Simulation summary

Task: estimate the DFT (r2SCAN) result for HfCo₈ (I4/mmm) (AFM, alternating (001) planes).
Answer: magnetic moment 0.00 μB per atom

Q: What does PBEsol+SOC give for Mn₂CoSi₃ (Cmmm)?
A: The magnetic moment is 0.00 μB per atom.

Task: estimate the OFR2 result for Ni₆IrCo (P4/mmm).
Answer: magnetic moment 0.82 μB per atom

Q: What does vdW-DF-cx give for CaRuO₄ (I4₁/amd)?
A: The magnetic moment is 0.00 μB per atom.

Task: estimate the OFR2 result for CrCo₂Ge (P4/mmm).
Answer: magnetic moment 1.00 μB per atom

Q: What does MS0 give for LiNi₅ (Cmmm)?
A: The magnetic moment is 0.55 μB per atom.

Q: What does DFT-PBEsol give for Mg₂VO₃ (Immm)?
A: The magnetic moment is 0.00 μB per atom.

Q: What does BEEF-vdW give for barium nickel niobate (Ba₃NiNb₂O₉) (P3̄m1) (-2.25% uniaxial strain parallel to [112̄0])?
A: The magnetic moment is 0.13 μB per atom.
In the lab, unstrained Ba3NiNb2O9 (P-3m1) shows a saturation moment per atom of 0.1467 μB (polycrystal, in a saturating field, 1.4 K, high-field DC magnetization).